With HISS, we obtain for Ba3La (space group Cmmm) a lowest optical phonon at the zone centre (negative if imaginary) of 17.10 cm⁻¹.

With r2SCAN+D3(BJ), we obtain for Ba2CaO3 (space group C2/c) (remark: doubtful: it includes the strain energy of another functional's geometry) a formation energy of -2.8 eV/atom.

Calculations on CaCd2Ga2N4 (space group Cm) with evGW@r2SCAN yield a calculated smallest direct gap of 0.971 eV.

Calculations on Bi1 In2 S6 Sb1 (space group #31) with B3LYP yield a calculated band gap of 2.5 eV.

Calculations on cubic BaSnO3 (space group Pm-3m) with HISS yield a calculated band gap of 4.0 eV. Measurements on it find a band gap of 3.1 eV (perovskite).

With r²SCAN, we obtain for Ga2 S1 Se3 Zn1 (space group #1) a volume of 23 Å³/atom.

With r²SCAN, we obtain for C3 Ge1 Zr2 (space group #156) (remark: without LO-TO splitting) a highest zone-center phonon of 715 cm-1.

With HSE06+D3(BJ), we obtain for S3 Se3 V1 Zr2 (space group #1) a magnetic moment of 0.1 μB/atom.

Calculations on Ir1 Nb1 Ni1 Pt1 (space group #47) with AM05 yield a formation energy of -0.5 eV/atom.

With vdW-DF-cx+U+SOC, we obtain for Ir1 Pr1 Pt1 (space group #74) (-1% strain applied along the [100] axis) a density of states within about 0.2 eV of the Fermi level of 0.620 states/eV per atom, a largest spin moment on one atom of 1.901 μB and a largest orbital moment on one atom, in size of 1.093 μB.

Calculations on Ag1 Al1 Mo3 Ti3 (space group #146) with r²SCAN yield a density of 7.390 g/cm³, a mean distance to the nearest neighbour of 2.549 Å, a lattice constant a of 7.111 Å, a lattice constant c of 8.718 Å and a mean distance from the Ag site to its 12 nearest neighbours of 2.823 Å.

With PBEsol, we obtain for Mo1 Pt1 Rh1 Ta1 (space group #47) a formation energy of -0.5 eV/atom.

Calculations on anatase-type ZrO2 (space group I41/amd) (at 12 GPa) with PET-OMat-S (machine-learned potential) yield a volume of 14 Å³/atom. In the lab, ZrO2 (P21/c) at ambient pressure shows a volume of 11.73 Å³/atom (298 K, diffraction).

Calculations on H1 Li1 Te1 (space group #11) with vdW-DF3-opt2 (remark: without LO-TO splitting) yield a highest zone-center phonon of 1962 cm-1.

With HSE06, we obtain for ordered AlAs0.4Sb0.6 (space group #166) a volume of 21 Å³/atom.

Calculations on Br5 Ca2 I3 Sr2 (space group #8) with r2SCAN+D3(BJ) yield a volume of 39 Å³/atom.

Calculations on calcium cyanamide (space group #166) with PBEsol yield a volume of 14 Å³/atom. When CaCN2 (R-3m) is measured, the volume is 14.54 Å³/atom (diffraction).

Calculations on Y1 Zn2 Zr1 (space group #225) with PBEsol yield a volume of 20 Å³/atom.

Calculations on Sc3Au2Zn3 (space group P-62m) with r²SCAN yield a volume of 19 Å³/atom.

Calculations on As3 I4 P1 Te4 (space group #156) (+0.8% strain applied along the [1-100] axis) with HSE06+D3(BJ) yield a calculated band gap of 1.3 eV.

With r2SCAN+D3(BJ), we obtain for ZnAlAsS (space group R3m) a calculated band gap of 1.8 eV.

Calculations on La2 Ni1 Pd1 (space group #123) with r²SCAN (remark: doubtful) yield a mean Fermi velocity of 4.316 10⁵ m/s.

With r²SCAN, we obtain for Cd6 Hg1 S6 Se1 (space group #160) (remark: without LO-TO splitting) a highest zone-center phonon of 294 cm-1.

Calculations on YTiN2 (space group R-3m) with r²SCAN yield a calculated band gap of 0.0 eV.